{"compound": "Ga2Al2SbAs3", "space_group": "Amm2", "method": "PBEsol", "ΔHf [eV per atom]": -0.28}
{"compound": "BaSrZr2O6", "space_group": "P4/mmm", "system": "uniaxial strain ∥ [001]: +2.4%", "method": "TPSS", "remark": "doubtful", "directional harmonic mean hole mass ⟨1/mh*⟩⁻¹ [m0]": 1.295}
{"compound": "CuAlSiSe4", "space_group": "I-4", "method": "PBE", "average volume per atom [Å^3/atom]": 23.3}
{"compound": "Hf3NbN4", "space_group": "R-3m", "method": "WC", "average DOS within approximately ±0.2 eV of the Fermi level [states/eV per atom]": 0.342}
{"compound": "AuBSe2", "space_group": "P3m1", "system": "-4.5% biaxial strain parallel to (0001), zero out-of-plane strain", "method": "PBE+D3(BJ)", "average DOS within approximately ±0.2 eV of the Fermi level [states/eV per atom]": 0.208, "E_strained − E_unstrained [meV per atom]": 62.62, "mean biaxial stress (tension positive) [GPa]": -13.27}
{"compound": "WNi", "space_group": "P4/mmm", "system": "under biaxial strain of -3.6% in the (001) plane", "method": "PBEsol", "remark": "doubtful: the average over energy may be far from the value at the Fermi level itself, and can even change the other way", "average DOS within approximately ±0.2 eV of the Fermi level [states/eV per atom]": 1.024}
{"compound": "Na2CdPb", "space_group": "F-43m", "method": "PBEsol", "ΔHf [eV per atom]": -0.15}
{"compound": "Cd4SSe2Te", "space_group": "P3m1", "method": "PET-OMat-S (machine-learned potential)", "Hill shear modulus [GPa]": 15.49, "isotropic Young's modulus in the Voigt–Reuss–Hill (VRH) scheme [GPa]": 41.52, "stiffness matrix element C11 [GPa]": 64.54, "stiffness matrix element C12 [GPa]": 34.66, "stiffness matrix element C13 [GPa]": 29.31, "stiffness matrix element C33 [GPa]": 73.67}
{"compound": "PdPtZn2", "space_group": "P4/mmm", "method": "PBE", "ΔHf [eV per atom]": -0.54}
{"compound": "Li2NiIn", "space_group": "P-43m", "method": "PBE", "net spin moment [μB/atom]": 0.00}
{"compound": "TaNb2Co3", "space_group": "P4/mmm", "system": "spins alternating (100) planes", "method": "PBEsol", "net spin moment [μB/atom]": 0.00}
{"compound": "ordered W0.5Mo0.5Se2", "space_group": "P-6m2", "system": "under biaxial strain of +2.4% in the (0001) plane", "method": "GFN1-xTB (tight binding)", "remark": "without LO-TO splitting", "ω_max(Γ) [1/cm]": 294}
{"compound": "fcc palladium", "system": "under an applied pressure of 2.5 GPa", "method": "EAM (force field)", "average volume per atom [Å^3/atom]": 14.5, "measured": "Pd (Fm-3m) at ambient pressure: volume 14.71 Å³/atom (diffraction)"}
{"compound": "HfVO4", "space_group": "Pmc21", "method": "LDA", "average DOS within approximately ±0.4 eV of the Fermi level [states/eV per atom]": 0.298, "near-EF spin polarization [%]": 46.37, "largest on-site spin moment [μ_B]": 0.797}
{"compound": "InSc3AlN5", "space_group": "R3m", "method": "MACE-MPA-0 (machine-learned potential)", "B0 [GPa]": 200}
{"compound": "K2TaNbO6", "space_group": "P4mm", "system": "+2% biaxial strain parallel to (001), zero out-of-plane strain", "method": "PBE", "average nearest-neighbour interatomic distance [Å]": 2.141, "d_min(Nb–first shell) [Å]": 1.875, "d_max from Nb to its first coordination shell [Å]": 2.233}
{"compound": "double perovskite Cs2CuBiCl6", "system": "under an applied pressure of 2 GPa", "method": "PBE+D3", "frequency of the lowest Γ-point optical mode (negative values denote imaginary frequencies) [1/cm]": 54.52}
{"compound": "TaTi2C2Si", "space_group": "P-6m2", "system": "uniaxial strain ∥ [11-20]: -0.8%", "method": "AM05", "calculated bandgap energy [eV]": 0.00}
{"compound": "AlPS4", "space_group": "I222", "system": "+2.4% biaxial strain in the (001) plane", "method": "rev-vdW-DF2", "calculated bandgap energy [eV]": 2.19}
{"compound": "VSSe", "system": "2D form", "method": "r2SCAN", "remark": "doubtful", "work function φ [eV]": 5.30}
{"compound": "In3GaTe2Se2", "space_group": "C2", "system": "uniaxial strain ∥ [001]: -0.8%", "method": "r2SCAN", "average volume per atom [Å^3/atom]": 30.6}
{"compound": "titanium orthosilicate", "space_group": "C2", "system": "under biaxial strain of -1% in the (001) plane", "method": "PBE", "remark": "doubtful", "directional harmonic mean hole mass ⟨1/mh*⟩⁻¹ [m0]": 1.922}
{"compound": "DyNi9In2", "space_group": "P4/mbm", "method": "PBE", "ΔHf [eV per atom]": -0.22}
{"compound": "Ti2VS4Se2", "space_group": "P3m1", "system": "-3% biaxial strain in the (0001) plane", "method": "r2SCAN", "net spin moment [μB/atom]": 0.11}
{"compound": "Al3As2Sb", "space_group": "P3m1", "method": "PBEsol", "remark": "doubtful", "effective mass of electrons [m0]": 0.10}
{"compound": "alpha-iron", "method": "PBEsol", "average DOS within approximately ±0.2 eV of the Fermi level [states/eV per atom]": 0.948, "Fermi velocity averaged over the Fermi surface [10⁵ m/s]": 4.152, "near-EF spin polarization [%]": 44.59, "Hill shear modulus [GPa]": 102.1, "isotropic Young's modulus in the Voigt–Reuss–Hill (VRH) scheme [GPa]": 264.8, "stiffness matrix element C11 [GPa]": 316.6, "measured": "shear modulus 83 GPa (bcc), Young's modulus 211 GPa (bcc), C11 237 GPa (bcc, 250 K)"}
{"compound": "GeScInSe4", "space_group": "I-4m2", "system": "+3% biaxial strain parallel to (001), zero out-of-plane strain", "method": "PBEsol", "remark": "doubtful", "average DOS within approximately ±0.2 eV of the Fermi level [states/eV per atom]": 0.232}
{"compound": "ordered Bi2S1.5Te1.5", "system": "2D form, strained +1.6% along both in-plane axes", "method": "PBE+D3(BJ)", "ionization energy [eV]": 5.58}
{"compound": "FeF2", "space_group": "P42/mnm", "system": "on the lattice of CoF2", "method": "PBEsol+U", "largest on-site spin moment [μ_B]": 3.808, "measured": "unstrained FeF2 (P42/mnm): ordered moment 4 μB (for Fe, 23 K)"}
{"compound": "MoSeTe", "space_group": "Pm", "method": "rev-vdW-DF2", "directional harmonic mean hole mass ⟨1/mh*⟩⁻¹ [m0]": 1.768}
{"compound": "MgCr4Se8", "space_group": "R3m", "method": "PBE", "net spin moment [μB/atom]": 0.78}
{"compound": "MnPtNi6", "space_group": "P4/mmm", "method": "revPBE", "ΔHf [eV per atom]": -0.09}